Computed values

Task: estimate the optB88-vdW result for HfSn2S4Se2 in P-3m1.
Answer: formation energy from the elements -0.86 eV per atom

Q: What does GGA-PBEsol give for CsLiSe in P-6m2 (remark: doubtful)?
A: The hole effective mass mh* harmonically averaged over directions is 1.137 m₀.

Q: What does r²SCAN give for PbGeO4 in P21/c?
A: The cell volume per atom is 10.6 Å^3/atom.

Q: What does HSE give for Ag3PS4 in Pmn21 (+0.5% biaxial strain in the (001) plane)?
A: The cell volume per atom is 22.1 Å^3/atom.
Measurements on unstrained Ag3PS4 (Pmn21) find a volume of 21.32 Å³/atom (diffraction).

Q: What does GGA-PBEsol give for Sc2VPd3 in P2/m?
A: The average DOS within approximately ±0.4 eV of the Fermi level is 0.901 states/eV per atom, the degree of spin polarisation around EF is 28.52 %, the highest zone-center phonon frequency of the computed cell is 245.7 cm^-1 and the maximum local spin moment is 2.210 Bohr magnetons.

Task: estimate the GGA-PBEsol result for MoPd in Pmma (remark: without LO-TO splitting).
Answer: highest phonon wavenumber at q = 0 (without LO–TO splitting) 220 cm^-1

Q: What does AM05 give for RhCu7 in Fm-3m?
A: The cell volume per atom is 11.7 Å^3/atom.

Task: estimate the revM06 result for ZnMg3S3Se in R3m (on the lattice of CdMg3S3Se).
Answer: computed lowest direct bandgap 4.607 eV

Q: What does HSE give for SnGe4Se4Te in R3m (+0.75% biaxial strain in the (0001) plane)?
A: The computed lowest direct bandgap is 0.709 eV, the E(ε) − E(0) is 0.760 meV per atom and the mean in-plane stress (negative in compression) is 0.649 GPa.

Task: estimate the DD-r2SCANH result for Cs2KMoBr6 in Fm-3m.
Answer: maximum local spin moment 2.474 Bohr magnetons

Task: estimate the PET-MAD-S 1.6 (machine-learned potential) result for Nb2V2CN3 in P3m1.
Answer: C44 199.4 GPa, Poisson's ratio from the Hill-averaged bulk and shear moduli 0.210, longitudinal sound velocity vl (polycrystalline) 8.846 km s⁻¹, transverse acoustic velocity vT in polycrystalline form 5.360 km s⁻¹ and θD from elastic constants 822.2 K

Task: estimate the r²SCAN result for In2AlNSb2 in P3m1.
Answer: formation energy from the elements -0.03 eV per atom